MS-B86bl gives Cs2ZnCl3F2 (space group Amm2) an atomic volume of 30.9 Å³ per atom.

LMBJ predicts that AgTlGeF6 (space group P312) has an electron effective mass m* of 0.78 m0.

GGA-PBEsol predicts that GeSi5C6 (space group Pmm2) has a ΔHf of -0.16 eV per atom.

rev-vdW-DF2 gives MoSTe (space group R3m) (+1% biaxial strain in the (0001) plane) a calculated minimum direct band gap of 1.330 eV.

r²SCAN predicts that Ga2Al3N3P2 (space group R3m) has a lowest optical-branch frequency at the BZ center (negative for an imaginary mode) of 71.25 cm-1.

r²SCAN gives Sc6Se5S (space group P-62m) an electronic DOS in a window of about ±0.4 eV centered on the Fermi energy of 0.638 states/eV per atom, a maximum zone-centre phonon frequency ω_max of the modelled cell of 279.8 cm-1 and an alloy formation enthalpy from the P63/mmc parent compounds ScS and ScSe of 4.961 meV/atom.

HSE gives HfPtCuZn (space group F-43m) a ΔHf of -0.63 eV per atom.

HSE gives SrZnF4 (space group I41/a) an atomic volume of 14.7 Å³ per atom. Measurements on it find a volume of 14.42 Å³/atom (diffraction).

r²SCAN gives NaRa2O6I (space group Fm-3m) (remark: doubtful) a harmonic average of the effective mass of holes over crystal directions of 2.472 m0.

GGA-PBEsol predicts that Au4SnSiS6 (space group Cm) has an atomic volume of 24.5 Å³ per atom.

LDA gives Al2SnO5 (space group Cmcm) (remark: doubtful) a harmonic average of the effective mass of holes over crystal directions of 2.129 m0.

r²SCAN gives HfGeSe4 (space group I41/a) an atomic volume of 22.8 Å³ per atom.